[rVV10] CH6BF4N3 (R3m), at 1 GPa: volume per atom = 8.5 Å^3/atom; vs measured: CH6BF4N3 (R3m) at ambient pressure: volume = 9.73 Å³/atom (diffraction)
[HSE06] cadmium fluoride (CdF₂) (Pnma, orthorhombic), +2% (010) biaxial strain: volume per atom = 12.8 Å^3/atom; vs measured: unstrained CdF2 (Fm-3m): volume = 13.03 Å³/atom (diffraction)
[PBEsol] Fe₂SbO (Imma, orthorhombic): volume per atom = 15.3 Å^3/atom
[LDA] YFeC2 (Cc): volume per atom = 11.5 Å^3/atom
[r2SCAN+D3(BJ)] C₂H₁₀BN (P2₁/c, monoclinic), external pressure of 3 GPa: volume per atom = 6.7 Å^3/atom
[r²SCAN] Ti₂Co₄ZnAl (P4/mmm, tetragonal): volume per atom = 12.0 Å^3/atom
[PBEsol] Ca₄RuO₆ (R3̄c, rhombohedral): volume per atom = 12.5 Å^3/atom
[HSE06] TiRuAl₂ (F4̄3m, cubic), +1.5% (111) biaxial strain: volume per atom = 14.4 Å^3/atom